Simulation summary

1. AlGaB$_{2}$N$_{4}$ in No. 160, biaxially strained by -1% in the (0001) plane: r2SCAN theoretical lowest direct bandgap 4.006 eV
2. Au$_{4}$CaSr$_{3}$As$_{4}$ in No. 12: SevenNet-l3i5 (machine-learned potential) cell volume per atom 25 Å³/atom
3. AlFeH$_{6}$ in No. 148: PBEsol stiffness matrix element C13 32.69 GPa, stiffness matrix element C33 112.6 GPa, stiffness matrix element C44 22.46 GPa, maximum site-projected spin moment 0.878 μ_B, Poisson's ratio (Hill) 0.282, longitudinal wave velocity of the polycrystalline aggregate 5.653 km/s
4. HgZnPt$_{2}$Hf$_{2}$ in No. 12, biaxially strained by +0.8% in the (001) plane: r2SCAN near-Fermi-level density of states (DOS, window half-width ≈ 0.2 eV) 0.347 states/eV per atom, total energy per atom referenced to zero strain 1.642 meV atom⁻¹, average in-plane stress (tensile positive) 1.888 GPa
5. GaZn$_{2}$Pt in No. 123: r2SCAN ρ$_{0}$ × λ (∥ c) 11.15 10⁻¹⁶ Ω m²
6. TaTi$_{5}$ in No. 189: PBEsol lattice parameter a 5.017 Å, lattice constant c 4.662 Å, mass density 6.868 g cm⁻³, ⟨d$_{NN}$⟩ 2.867 Å
7. TiBaP$_{2}$S$_{8}$ in No. 147, biaxially strained by +3% in the (0001) plane: DD-RSH-CAM theoretical lowest direct bandgap 1.937 eV
8. AlB2-type MgB2 in P6/mmm: r2SCAN cell volume per atom 10 Å³/atom; vs experiment: volume = 9.68 Å³/atom (diffraction)
9. TaBiCa$_{2}$O$_{6}$ in No. 148: r2SCAN hole effective mass (harmonic mean over directions) 0.575 m₀
10. AlTiIrTa in No. 216: r²SCAN+SOC (remark: not the ground state) magnetic moment 0.7 μB/atom
11. Ga$_{2}$PbTe$_{4}$ in No. 66: PBEsol speed of sound (shear waves, polycrystal) 1.587 km/s, θ$_{D}$ from elastic constants 167.6 K
12. GdSnN in P4/nmm, at 0.5 GPa: MACE-MPA-0 (machine-learned potential) cell volume per atom 22 Å³/atom
13. Mn4Fe2Si3Ge3 in Imm2: PBEsol cell volume per atom 14 Å³/atom
14. SnSiO4 in Cmmm, -1.5% biaxial strain in the (001) plane: LDA theoretical lowest direct bandgap 2.240 eV
15. Zn4HgTe5 in R3m: r2SCAN lowest zone-centre optic mode frequency (negative when imaginary) 20.83 cm-1
16. PtSeSO$_{8}$ in No. 8: optB88-vdW conduction-band effective mass 2.07 m₀
17. MgCdZn2Se4 in P-42m: mBEEF formation energy -0.9 eV/atom
18. Au$_{2}$MgF$_{8}$ in No. 12: r2SCAN (remark: doubtful: it includes the strain energy of another functional's geometry) formation energy -1.9 eV/atom
19. Ag2ZnSnS4 in I-42m, -1% biaxial strain in the (110) plane: RS-DDH theoretical lowest direct bandgap 1.412 eV
20. Nb6SnIr in Pm-3: PBEsol mass density 10.39 g cm⁻³, ⟨d$_{NN}$⟩ 2.608 Å, lattice parameter a 5.177 Å, mean Ir–neighbor distance (12 nearest neighbors) 2.877 Å, mean Sn–neighbor distance (12 nearest neighbors) 2.911 Å
21. YAuF6 in R-3: SevenNet-l3i5 (machine-learned potential) (remark: doubtful: it relaxed to a cell whose proportions differ from the given one's by over 8%; without LO-TO splitting) highest phonon wavenumber at q = 0 (without LO–TO splitting) 502 cm-1
22. pseudocubic Si3P4 in P-43m: r2SCAN theoretical band-gap energy 0.6 eV
23. Sn$_{2}$As$_{2}$Te$_{5}$ in No. 8: HSE06 formation energy -0.1 eV/atom
24. GaFeN8 in P-1: SevenNet-l3i5 (machine-learned potential) highest Γ-point phonon frequency of the simulation cell 1101 cm-1